First-principles data

LiTaO3 (P-1), N substituting for O (site 2 of 3), 1 in 18 by r²SCAN0 (remark: doubtful) => calculated widest DOS gap near the Fermi level EF 3.661 eV [expt.: undoped LiTaO3 (R3c): band gap 4.53 eV (powder, diffuse reflectance)]
tetragonal BaMg (P4/mmm), (110) slab, 12.2 Å film by HSE12s => work function φ 2.49 eV
trigonal Cd4HgZnS6 (P3m1), neutral Cd vacancy (site 4 of 4), 36-atom cell, from the pure elements by r²SCAN+D3(BJ)-ATM => ΔEf 4.28 eV
BeP2 (C2/c), (001) surface, 11.2 Å film by DFT-HSE06 => IP 4.81 eV
W2S3Te, nanosheet by r²SCAN+rVV10 (remark: doubtful) => EA 4.34 eV
orthorhombic Au2Al (Cmc2_1), neutral Au vacancy (10-fold site), 36-atom cell by DFT-r2SCAN => average outward displacement of the defect's nearest neighbors -0.058 Å, max. displacement of host atoms 0.265 Å
Ti5Ni4Pd2Al (Imm2) by DFT-PBEsol => ΔEf -0.48 eV per atom
tetragonal VPd7 (I4/mmm), (100) slab, 9.7 Å film by DFT-PBEsol => work function φ 4.97 eV
tetragonal ZrTiPd2 (P4/mmm), (110) slab, 8.7 Å film by DFT-r2SCAN => mean nearest-neighbour distance 2.666 Å, vertical distance between the film's topmost and bottommost nuclei 6.788 Å, shortest nearest-neighbor distance 2.525 Å
TiNb2Mo5 (I4/mmm) by HISS => density of states within about 0.4 eV of the Fermi energy 0.657 states/eV per atom
trigonal Ta3Nb2CrC6 (P3m1) by DFT-PBEsol => density of states within about 0.4 eV of the Fermi energy 0.405 states/eV per atom, spin polarization P close to the Fermi level 15.82 %, maximum local spin moment 1.574 Bohr magnetons
Ca3Zn2Ga9 (C2/m), Ta substituting for Ca (12-fold site), 1 in 6 by DFT-r2SCAN => a-axis lattice constant 13.08 Å, b-axis length 9.683 Å, unit-cell parameter c 4.265 Å, average distance from the dopant site to its 12 nearest neighbors 3.094 Å, relative change in volume per atom -4.251 %
monoclinic CdZnSiO4 (Cm), neutral Cd vacancy (6-fold site), 28-atom cell by DFT-HSE06 (remark: doubtful) => net spin magnetization integrated over the cell 2 Bohr magnetons
monoclinic SrN (C2/m), (001) slab, 6.6 Å film by r²SCAN+D3(BJ) => density of states within about 0.2 eV of the Fermi energy 0.733 states/eV per atom
monoclinic BaCoTaO5 (C2/c), (110) slab, 10.6 Å film by vdW-DF-C09 => IP 3.81 eV
PoHgSe2 (C2/m), sheet, 2 layers by MGGAC => EA 3.98 eV
Zr2Pd9Al (P4/mmm), Sc substituting for Zr, 1 in 4 by DFT-r2SCAN => a-axis lattice constant 3.970 Å, unit-cell parameter c 11.77 Å, average distance from the dopant site to its 12 nearest neighbors 2.816 Å, relative change in volume per atom -0.288 %
Fe2Si (P-3m1), Pd substituting for Si, 1 in 12 by PET-OMat-S (machine-learned potential) => energy of substitution 2.48 eV
rhombohedral Ti3Rh4Au (R-3m), (10-10) slab, 5.0 Å film by HISS => calculated energy gap 0.00 eV
orthorhombic Nb3W3Mo2 (Immm), neutral Nb-on-W antisite defect (next to 4 Mo, 2 Nb and 2 W), 32-atom cell, from the pure elements by r²SCAN+D3(BJ)-ATM => ΔEf -0.01 eV
TaIr (P4/mmm), (110) surface, 8.1 Å film by DFT-HSE06 => work function φ 4.73 eV
trigonal Hf3Zr3FeBi2 (P31m), Zr-site Na, 1 in 9 by r²SCAN-L (remark: doubtful: it includes the strain energy of another functional's geometry) => energy of substitution 1.03 eV
RbVBr3, slab cut parallel to the (10-10) plane, about 13 Å thick, with K for the outermost Rb by DFT-HSE06 => calculated energy gap 3.08 eV
orthorhombic PdCuSn4 (Fmmm), neutral Pd-on-Cu antisite defect, 24-atom cell, from the pure elements by BEEF-vdW (remark: doubtful: it includes the strain energy of another functional's geometry) => ΔEf -1.09 eV
orthorhombic TiCoAl (Cmcm) by DFT-PBEsol => calculated energy gap 0.00 eV
tetragonal SrAu2AlSn (P4/nmm) by SOGGA11 => V/N 23.8 Å³/atom
rhombohedral Y6UO12 (R-3), neutral Y vacancy, 38-atom cell by DFT-HSE06 => calculated widest DOS gap near the Fermi level EF 1.693 eV, calculated gap between the highest occupied and lowest unoccupied levels 0.688 eV, net spin magnetization integrated over the cell 3 Bohr magnetons, maximum local spin moment 0.727 Bohr magnetons
monoclinic VNi2Ge (P2_1/m), (010) slab, 5.7 Å film by DFT-HSE06 => calculated energy gap 0.00 eV
monoclinic V5Pd (C2/m), (110) slab, 11.4 Å film by HISS => calculated energy gap 0.00 eV
zincblende SiGe (F-43m), Si-site Zn, 1 in 27 by DFT (LDA) (remark: doubtful: the moment doesn't fit the electron count, so bands are partly filled on this k-mesh) => calculated widest DOS gap near the Fermi level EF 0.277 eV, calculated gap between the highest occupied and lowest unoccupied levels 0.000 eV [expt.: Si0.5Ge0.5 (alloy, amorphous): optical gap 1.43 eV (film, hydrogenated a-Si,Ge:H, about 50 at.% Ge, magnetron sputtered, Tauc plot)]
trigonal SrRh2O6 (P-31m), (11-20) slab, 7.8 Å film by DFT-r2SCAN => net spin moment 0.15 Bohr magnetons per atom
ZnTe (R-3m), sheet, 2 layers by LDA (VWN) => calculated smallest direct gap 0.704 eV [expt.: bulk ZnTe (zincblende, F-43m): band gap 2.3 eV]